compound & space group & functional & result & experiment \\
\hline
AuLu$_{2}$O$_{2}$F$_{3}$ & C2/m & HSE06 hybrid DFT & theoretical bandgap 4.64 eV & - \\
Ga$_{7}$Pt$_{3}$ & Im$\bar{3}$m & DFT (PBE) & ρ$_{calc}$ 10.12 g cm⁻³; decomposition energy (negative if stable) -13 meV/atom; atomization energy per atom 4.03 eV atom⁻¹; total DOS at the Fermi energy 0.25 per eV per atom & - \\
InRbCs$_{2}$Cl$_{6}$ & P1 & r²SCAN+rVV10 & net magnetic moment μ 0.00 Bohr magnetons per atom & - \\
Li2Zn(CO3)2 & P-1 & HSE06 hybrid DFT & theoretical bandgap 6.25 eV & - \\
MnCoSiO$_{4}$ & Cc & r²SCAN+U & theoretical bandgap 2.92 eV & - \\
CuPt-ordered Ga$_{2}$AsP & - & HSEsol & theoretical bandgap 1.89 eV & Ga2AsP (alloy, F-43m): band gap 2.0 eV (300 K) \\
Mo$_{2}$NbB$_{6}$ & P6/mmm & r2SCAN meta-GGA & shear modulus 173.6 GPa; Young modulus 438 GPa & - \\
NaGeH$_{3}$ & Pnma & HSE06 hybrid DFT & theoretical bandgap 2.93 eV & - \\
Ba$_{2}$SeI$_{2}$ & R$\bar{3}$m & r2SCAN meta-GGA & ρ$_{calc}$ 4.34 g cm⁻³; decomposition energy (negative if stable) 58 meV/atom; atomization energy per atom 3.97 eV atom⁻¹ & - \\
WCa$_{3}$O$_{6}$ & R$\bar{3}$ & PBEsol, at 300 K with vibrations & V(300 K) from PBEsol including phonons 13.85 A^3/atom & WCa3O6 (P21/c): volume 12.91 Å³/atom (diffraction) \\
AlNaCs$_{2}$P$_{2}$ & Ibam & vdW-DF3-opt2 & mean atomic volume 28.2 A^3/atom & - \\
Pt$_{4}$Ba$_{2}$Si & R3m & r2SCAN meta-GGA & ρ$_{calc}$ 10.77 g cm⁻³; atomization energy per atom 5.43 eV atom⁻¹; total DOS at the Fermi energy 0.47 per eV per atom & - \\
KPtSb & P213 & r2SCAN meta-GGA & ρ$_{calc}$ 6.62 g cm⁻³; decomposition energy (negative if stable) -83 meV/atom; atomization energy per atom 3.61 eV atom⁻¹; total DOS at the Fermi energy 0.20 per eV per atom & - \\
MnCa$_{2}$O$_{3}$ & C2/m & Slack's formula on r²SCAN+U's elastic constants & lattice thermal conductivity at 300 K from the Slack model 13.0 W/(m·K) & - \\
TiSe$_{2}$O$_{6}$ & P2$_{1}$/c & HSE06 hybrid DFT & theoretical minimum direct energy gap 4.03 eV & - \\
AlNiSc & P4$_{1}$22 & r2SCAN meta-GGA & mean atomic volume 15.4 A^3/atom & - \\